Compound	Space group	Theory	Volume [Å³/atom]	experiment
rhombohedral Ca2Ni3Au	#166	PET-OMat-S (machine-learned potential)	16.9	-
monoclinic AuZn2	#12	HSE12s	15.8	-
orthorhombic Ga2AlBP4	#38	GGA-PBEsol	17.9	-
cubic NbPt3	#221	r2SCAN-L	16.0	NbPt3 (P21/m): volume 15.35 Å³/atom (diffraction)
tetragonal TaCu2Al	#99	r²SCAN	13.8	-
orthorhombic PbSiO4	#65	r²SCAN	10.8	-
PbO	Fm-3m	SevenNet-l3i5 (machine-learned potential)	18.2	PbO (P4/nmm): volume 19.88 Å³/atom (300 K, diffraction)
PbCl4	C2/c	r2SCAN+D3(BJ)	30.4	volume 30.40 Å³/atom (150 K, diffraction)
CaZr2Ru2	I4/mmm	GGA-PBEsol	21.4	-
zinc-blende lead(II) sulfide	-	MS1	36.2	PbS (Fm-3m): volume 25.98 Å³/atom (200 K, diffraction)
hexagonal Ti3Hf	#194	optB88-vdW	18.3	-
Zn3Ag5Al4	Cm	SevenNet-l3i5 (machine-learned potential)	16.6	-